## Ga4SnS7 in Pc
r2SCAN+rVV10 results
V/N: 22.9 Å³ per atom
measured: volume = 22.91 Å³/atom (293 K, diffraction)

## barite-type KClO4
PBE0 results
V/N: 15.8 Å³ per atom
measured: volume = 14.80 Å³/atom (120 K, diffraction)

## Fe2P-type Pd2Si
PET-OMat (a learned potential that was trained on PBE), at its own relaxed structure and not DFT's results
V/N: 14.4 Å³ per atom
measured: volume = 13.94 Å³/atom (diffraction)

## Na5Al3F14 in P4/mnc
BLYP results
V/N: 12.5 Å³ per atom
measured: volume = 11.63 Å³/atom (diffraction)

## chalcopyrite CuAlTe2
r2SCANh results
V/N: 27.4 Å³ per atom

## MgFe2O4 in Imma, no. 74
r2SCAN+rVV10 results
V/N: 10.3 Å³ per atom
measured: MgFe2O4 (P4122): volume = 9.98 Å³/atom (diffraction)

## SnP2S6 in R3, no. 146
MS2 results
V/N: 24.8 Å³ per atom

## α-MoSi2
r2SCAN+rVV10 results
V/N: 13.3 Å³ per atom
measured: volume = 13.42 Å³/atom (diffraction)